Simulation summary

Formula  Space group  Functional  Remark  Result  lab value
demicheleite-(Cl) (BiSCl)  Pnma  LAK  -  V/N 28 Å³/atom  volume 25.33 Å³/atom (diffraction)
FeOCl  Pmmn  PBE+D3  D3 may have made this false  orientation-averaged shear modulus G 21.6 GPa; E_iso 53.9 GPa; Poisson coefficient ν in the isotropic approximation 0.246; C11 122 GPa; C12 51.2 GPa; C13 11.9 GPa  -